Calculated properties

crystal	space group	system	experiment	theory	remark	result
TiV6Mo5(010)	Cmmm	19.4 Å film	-	r2SCAN	-	average nearest-neighbour interatomic distance 2.596 Å; film thickness t from the outermost nuclear positions 17.30 Å; shortest nearest-neighbor distance 2.529 Å
hexagonal perovskite CsVCl3	-	-	volume = 27.28 Å³/atom (diffraction)	HSE06	not the ground state	volume per atom 29 A^3/atom